Computed values

At the SevenNet-0 (machine-learned potential) level, TiV2NbO8 [Pmmm] (at 10 GPa) shows a volume of 10.6 Å³/atom.

According to DFT (PBE), monoclinic SnGeSiS6 [No. 9] (pressure: 1 GPa) has a volume of 24.5 Å³/atom.

At the DFT (PBE) level, orthorhombic Ag4CuNiSn2 intermetallic [No. 25] shows a density of states within about 0.2 eV of the Fermi level of 0.353 states/eV per atom.

According to DFT (r2SCAN), tetragonal Ni2CN [No. 123] has a volume of 8.3 Å³/atom.

According to MACE-MPA-0 (machine-learned potential), GeSi3 [P-4m2] (remark: without LO-TO splitting) has a top optical phonon of 397 cm-1. Measurements on Si0.75Ge0.25 (diamond-type random alloy, Fd-3m) find a highest zone-centre phonon of 502 cm⁻¹ (film, 300 K, Raman scattering).

At the GFN1-xTB (tight binding) level, monoclinic In2GaN3 (indium gallium nitride) [No. 9] shows a volume of 15.7 Å³/atom.

According to DFT (PBEsol), TeSe [F-43m] has a density of 4.741 g/cm³, a mean distance to the nearest neighbour of 2.864 Å, a lattice constant a of 6.614 Å and a shortest distance from Te to another atom of 2.864 Å.

According to vdW-DF, monoclinic HgSiO3 [No. 12] has a mean electron mass of 0.31 m_e.

According to DFT (PBEsol), Pt2CuZn [Fm-3m] has a volume of 13.5 Å³/atom.

At the DFT (PBEsol) level, monoclinic Ga3Al2Sb5 (gallium aluminum antimonide) [No. 5] shows a mean electron mass of 0.03 m_e.

According to MACE-MPA-0 (machine-learned potential), cubic Pb2HfRuO6 (lead hafnium ruthenium oxide) [No. 225] (+0.75% [110] uniaxial strain) has an energy relative to the unstrained cell of 0.358 meV/atom and a uniaxial stress, positive in tension of 1.131 GPa.

At the DFT (PBEsol) level, rhombohedral CdZnTeSe [No. 160] shows a lattice constant a of 4.300 Å, a lattice constant c of 21.03 Å, a density of 5.688 g/cm³, a mean distance to the nearest neighbour of 2.537 Å, a shortest distance from Te to its first shell of neighbours of 2.630 Å and a longest distance from Te to its first shell of neighbours of 2.803 Å.

At the GLLB-SC level, monoclinic TaNbO5 (tantalum niobium oxide) [No. 6] shows a computed band gap of 3.86 eV.

According to DFT (r2SCAN), InGaTe2 [I222] has a computed smallest direct gap of 0.303 eV.

According to PBE+D3(BJ), α-ZrNCl [No. 59] (remark: doubtful) has a mean electron mass of 0.51 m_e.

At the DFT (PBEsol) level, monoclinic ZrMoPt4Si6 (zirconium molybdenum platinum silicide) [No. 6] (+1.5% axial strain along [001] at fixed cross-section) shows a density of states within about 0.4 eV of the Fermi level of 0.290 states/eV per atom, an energy relative to the unstrained cell of 3.115 meV/atom and a uniaxial stress, positive in tension of 4.299 GPa.

According to DFT (LDA), tetragonal Pb3CdTe4 (lead cadmium telluride) [No. 139] has a density of states within about 0.4 eV of the Fermi level of 0.229 states/eV per atom and an energy relative to the Imma order of 2.462 meV/atom.

At the WC level, MnFeNi6 [P4/mmm] (+1.6% uniaxial strain along [001]) shows a net moment of 1.25 μB/atom.

At the DFT (PBEsol) level, In3GaN4 [P3m1] shows a lattice constant a of 3.448 Å, a lattice constant c of 22.48 Å, a density of 6.747 g/cm³, a mean distance to the nearest neighbour of 2.072 Å, a shortest distance from Ga to its first shell of neighbours of 1.928 Å and a longest distance from Ga to its first shell of neighbours of 2.066 Å.

At the DFT (PBE) level, tetragonal Y3In2AlN6 (yttrium indium aluminum nitride) [No. 99] shows a computed smallest direct gap of 0.493 eV.

According to PBE+D2, CrFeBP [Pmn21] has a density of states within about 0.2 eV of the Fermi level of 0.571 states/eV per atom, a spin polarisation near the Fermi level of -33.87 % and a largest spin moment on one atom of 1.147 μB.

At the DFT (r2SCAN) level, rhombohedral AgCrS2 (silver chromium sulfide) [No. 160] (under biaxial strain of +2% in the (0001) plane) shows a volume of 18.8 Å³/atom. As measured, unstrained AgCrS2 (R3m) has a volume of 17.93 Å³/atom (4 K, diffraction).

At the DFT (PBE) level, WVO4 [Cmmm] (+1% biaxial strain in the (010) plane) shows a lattice constant a of 6.711 Å, a lattice constant b of 6.826 Å, a lattice constant c of 2.890 Å, a density of 7.494 g/cm³, a mean distance to the nearest neighbour of 1.974 Å and a shortest distance from O to its first shell of neighbours of 1.955 Å.

At the DFT (PBE) level, trigonal InGaAlP3 (indium gallium aluminum phosphide) [No. 156] shows a hole mass (harmonic mean over directions) of 0.244 m_e.

According to DFT (PBE), rock-salt RbBr [Fm-3m] (+3% biaxial strain in the (110) plane) has a computed band gap of 4.05 eV. In the lab, unstrained RbBr (Fm-3m) shows a band gap of 7.2 eV.

According to PET-OMat-S (machine-learned potential), tetragonal SrNiSnH (strontium nickel tin hydride) [No. 129] (under biaxial strain of +1.2% in the (100) plane) has a volume of 20.2 Å³/atom.

At the DFT (PBEsol) level, a sheet of TaWSe4 (+0.75% biaxial strain in its plane) shows a density of states within about 0.2 eV of the Fermi level of 0.535 states/eV per atom, an energy relative to the unstrained cell of 1.217 meV/atom and a mean in-plane stress, positive in tension of 0.973 N/m.

At the PBE+D3(BJ) level, wurtzite AlP [No. 186] shows a computed smallest direct gap of 2.495 eV. Experiment gives AlP (F-43m) a smallest direct gap of 3.6 eV (298 K).

According to DFT (PBE), orthorhombic BC2N [No. 25] (under biaxial strain of -2.25% in the (100) plane) has a lattice constant a of 2.549 Å, a lattice constant b of 2.509 Å, a lattice constant c of 3.563 Å, a density of 3.560 g/cm³, a mean distance to the nearest neighbour of 1.536 Å and a shortest distance from C to its first shell of neighbours of 1.523 Å.

At the PET-OMat-S (machine-learned potential) level, Ti6VC2N5 [R3m] (+1% biaxial strain in the (0001) plane) shows an energy relative to the unstrained cell of 3.013 meV/atom and a mean in-plane stress, positive in tension of 4.925 GPa.

At the PBE+U level, cubic K4Cu3NiF12 (potassium copper nickel fluoride) [No. 229] shows a volume of 13.6 Å³/atom.

At the hybrid DFT (HSE06) level, hexagonal InGaO3 (indium gallium oxide) [No. 194] shows a computed band gap of 2.93 eV. Experiment gives InGaO3 (β-Ga2O3 type, C2/m) a band gap of 3.3 eV (approximate).